| Formula | Space group | Case | Functional | Result | experimental value |
|---|---|---|---|---|---|
| BaIn2TeSe3 | C2 | - | MACE-MPA-0 (machine-learned potential) | formation enthalpy -0.95 eV per atom | - |
| ordered Zr0.25Ti0.75Si | Cm | +2% uniaxial strain along [100] | SG4 | average DOS within approximately ±0.2 eV of the Fermi level 0.373 states/eV per atom; E_strained − E_unstrained 2.858 meV atom⁻¹; uniaxial stress (+ tensile, − compressive) 3.149 GPa | - |
| MoPt2 | I4/mmm | - | PBEsol+DMFT | largest local d moment surviving at long times in the paramagnet 0.339 Bohr magnetons; largest instantaneous d-shell magnetic moment 1.825 Bohr magnetons; quasiparticle mass renormalisation 1.280 | - |
| AgPSr | P-6m2 | - | mBEEF | cell volume per atom 23.9 Å³/atom | AgPSr (P63/mmc): volume 23.09 Å³/atom (diffraction) |
| Cd3HgSSe3 | Pm | - | DFT-HSE06 | computed bandgap 1.16 eV | - |
| BaSr2Ca2O5 | C2/m | - | r2SCAN+D3(BJ)-ATM | average high-frequency dielectric constant 3.640; orientationally averaged refractive index in the long-wavelength limit 1.908 | - |
| magnesium carbodiimide (MgCN2) | R-3m | - | B3PW91 | computed bandgap 1.99 eV | - |
| IrSn2 | Fm-3m | - | DFT-PBEsol | formation enthalpy -0.32 eV per atom | - |